tetragonal Cu<sub>2</sub>Mo<sub>2</sub>Ti<sub>3</sub>Zr<sub>5</sub> [No. 99] by r2SCAN meta-GGA -> average volume per atom 18.3 Å³/atom
tetragonal CuKS [No. 129] by r2SCAN meta-GGA -> average volume per atom 20.3 Å³/atom
orthorhombic ZrZnN<sub>2</sub> [No. 33] by r2SCAN meta-GGA -> average volume per atom 13.6 Å³/atom
orthorhombic FeReB [No. 62] by r2SCAN meta-GGA -> average volume per atom 10.3 Å³/atom
LiAsSe2 [Cc] by r2SCAN meta-GGA -> average volume per atom 22.7 Å³/atom [observed: volume = 21.74 Å³/atom (100 K, diffraction)]
rhombohedral NbRbF<sub>6</sub> [No. 148] by r2SCAN meta-GGA -> average volume per atom 16.2 Å³/atom
cubic GaVIr<sub>2</sub> [No. 225] by r2SCAN meta-GGA -> average volume per atom 14.0 Å³/atom
trigonal VCrAsO<sub>6</sub> [No. 149] by r2SCAN meta-GGA -> average volume per atom 9.6 Å³/atom
MnCo2Rh3 [P4/mmm] by r2SCAN meta-GGA -> average volume per atom 13.1 Å³/atom
monoclinic Pb<sub>2</sub>SO<sub>4</sub>F<sub>2</sub> [No. 15] by DFT (PBE) -> average volume per atom 15.2 Å³/atom [observed: volume = 14.53 Å³/atom (diffraction)]
cubic VF<sub>3</sub> [No. 221] by r2SCAN meta-GGA -> average volume per atom 14.2 Å³/atom [observed: VF3 (R-3c): volume = 12.95 Å³/atom (diffraction)]
tetragonal Cd<sub>2</sub>Au<sub>4</sub>Sm [No. 139] by r2SCAN meta-GGA -> average volume per atom 20.2 Å³/atom
tetragonal Rb<sub>3</sub>Cs<sub>7</sub>Se<sub>5</sub> [No. 119] by DFT (PBE) -> average volume per atom 49.4 Å³/atom
SiH2S3 [Cmc21] by r2SCANh -> average volume per atom 19.4 Å³/atom
LuSbO4 [P2/c] by r2SCANh -> average volume per atom 12.3 Å³/atom
NaBaVO4 [P21/c] by r2SCAN+U -> average volume per atom 16.3 Å³/atom
Th4U3Tc3 [P63mc], no spin by r2SCAN meta-GGA -> average volume per atom 24.9 Å³/atom
ScHfBr4F2 [Cmmm] by r2SCAN+rVV10 -> average volume per atom 24.6 Å³/atom
Ba2SiSe4 [P21/m] by r2SCAN+rVV10 -> average volume per atom 30.0 Å³/atom
tetragonal Ti<sub>4</sub>O<sub>5</sub> [No. 87] by r2SCAN+U -> average volume per atom 10.6 Å³/atom
tetragonal Ga<sub>2</sub>Pt<sub>7</sub>Ir<sub>2</sub>Mn<sub>8</sub> [No. 107] by r2SCAN meta-GGA -> average volume per atom 15.0 Å³/atom
orthorhombic Bi<sub>2</sub>Tl<sub>3</sub>HgNa<sub>2</sub> [No. 65] by r2SCAN meta-GGA -> average volume per atom 28.3 Å³/atom
tetragonal Co<sub>2</sub>LaAs<sub>2</sub> [No. 139] by r2SCAN meta-GGA -> average volume per atom 17.3 Å³/atom [observed: volume = 17.21 Å³/atom (298 K, diffraction)]
LuCu5S4 [P21/m] by DFT (PBE) -> average volume per atom 17.3 Å³/atom